Calculated properties

Crystal & Space group & Case & Functional & Result & observed \\
\hline
alpha-NiS & P6$_{3}$/mmc, no. 194 & +2.4% biaxial strain in the (0001) plane & r2SCAN & calculated band gap 0.00 eV & unstrained NiS (hexagonal NiAs-type, low-temperature phase, P63/mmc): band gap = 0.15 eV (single crystal, optical reflectivity) \\
monoclinic LuScTa$_{2}$Se$_{8}$ & Cm, no. 8 & +1.5% biaxial strain in the (010) plane & PBE & a-axis lattice constant 19.59 Å; lattice parameter b 4.975 Å; c 6.956 Å; theoretical density 5.954 g/cm^3; nearest-neighbor distance averaged over all atoms 2.528 Å; shortest Se–X distance (X in the first shell) 2.342 Å & - \\
tetragonal LaRhAs & I4$_{1}$md, no. 109 & -1.5% uniaxial strain along [110] & PBEsol & mean atomic volume 21.3 Å3/atom & unstrained LaRhAs (I41md): volume = 21.84 Å³/atom (diffraction) \\
monoclinic YIn$_{2}$AlN$_{4}$ & P2/m, no. 10 & - & PET-OMAD-S (machine-learned potential) & mean atomic volume 12.0 Å3/atom & - \\